formula; space group; system; method; remark; result; lab value
PbCdSn2Te4; #10; -0.8% uniaxial strain along [001]; PET-OMat-S (machine-learned potential); -; mean atomic volume 32.5 Å^3/atom; -
In2Ga2AlAs5; #119; +1.6% biaxial strain in the (001) plane, other dimensions held; PET-OMat-S (machine-learned potential); without LO-TO splitting; maximum zone-center phonon frequency (no LO-TO splitting) 335 1/cm; -
KYSeS; #12; -; LDA; -; E_f -1.88 eV/atom; -
molybdenum phosphide; #62; -; GGA-PBEsol; without LO-TO splitting; maximum zone-center phonon frequency (no LO-TO splitting) 414 1/cm; MoP (P-6m2): highest zone-centre phonon = 409 cm⁻¹ (single crystal, Raman at room temperature)
Zr2NbC; #187; -; SevenNet-0 (machine-learned potential); -; "polycrystalline shear modulus in the Voigt-Reuss-Hill approximation 34.06 GPa; aggregate Young's modulus Y (VRH) 93.34 GPa; elastic modulus C11 224.9 GPa; elastic modulus C12 121.0 GPa; elastic modulus C13 81.64 GPa; elastic modulus C33 128.9 GPa"; -
Cs2ZnGeTe4; I-42m; on the lattice of Cs2ZnSnTe4; PET-OMat-S (machine-learned potential); -; frequency of the lowest Γ-point optical mode (negative values denote imaginary frequencies) 29.09 1/cm; -
MgSc2SeS2Te; #1; -; GGA-PBEsol; -; θ_D from elastic constants 169.4 K; -
defect chalcopyrite CdAl2Se4; I-4; -; vdW-DF3-opt2; -; mean atomic volume 25.7 Å^3/atom; volume = 25.20 Å³/atom (diffraction)
Sr2Mg2Ag4AlIn3; Cm; -; HSE; -; calculated energy gap 0.00 eV; -
Ti2WCu6; #191; -; r²SCAN; -; "e-ph resistivity at 300 K (I ∥ ab) 34.68 μΩ-cm; phonon-limited electrical resistivity ρ_c at 300 K 9.757 μΩ-cm; electron-phonon coupling constant λ 0.233; electron mean free path λ (300 K) 8.435 nm"; -
cesium hexafluoroosmate(V); #166; on the lattice of FrOsF6; GGA-PBEsol; -; magnetization M 0.38 μB/atom; -
LiHfRhSn; #216; -; GGA-PBEsol; -; mean atomic volume 16.1 Å^3/atom; -
Y2TeSe; R3m; +0.75% uniaxial strain along [11-20]; BEEF-vdW; -; mean atomic volume 26.9 Å^3/atom; -
BaIr2Cu; #160; -; GGA-PBEsol; -; mean atomic volume 22.2 Å^3/atom; -
Cd3HgS2Se2; #160; +1.12% shear strain between [0001] and [11-20]; PET-OMat-S (machine-learned potential); -; frequency of the lowest Γ-point optical mode (negative values denote imaginary frequencies) 23.05 1/cm; -
KNa2Au3SbP; R3m; -; SOGGA; -; "polycrystalline shear modulus in the Voigt-Reuss-Hill approximation 15.71 GPa; aggregate Young's modulus Y (VRH) 40.79 GPa; elastic modulus C11 55.67 GPa; elastic modulus C12 24.90 GPa; elastic modulus C13 21.77 GPa; elastic modulus C33 55.69 GPa"; -
BaSr2In; #139; -; GGA-PBEsol; -; E_f -0.24 eV/atom; -
LiYAuAl; F-43m; -; HSE; -; calculated E_g (direct) 1.409 eV; -
BaAl2AgGe; I4mm; -; BLYP; -; density of electronic states g(E) within roughly 0.2 eV on either side of the Fermi level 0.261 states/eV per atom; -
LaAu4ZnIn; I-4m2; on the lattice of SrAu4ZnIn; HSE; -; calculated energy gap 0.00 eV; -
CaSnP2; #122; -; HSE; -; m_e* 0.61 m_e; -
antiperovskite Ca3SnO; -; -0.75% biaxial strain in the (111) plane; rev-vdW-DF2; -; "E_strain 1.140 meV per atom; half-trace of the in-plane stress tensor (compression negative) -1.099 GPa"; -
magnesium germanium phosphide; #122; -; PET-OMAD-S (machine-learned potential); -; mean atomic volume 21.9 Å^3/atom; -
Cd4SnSe5; #139; -2% uniaxial strain along [110]; PET-MAD-S 1.6 (machine-learned potential); -; "E_strain 2.948 meV per atom; uniaxial stress (+ tensile, − compressive) -2.014 GPa"; -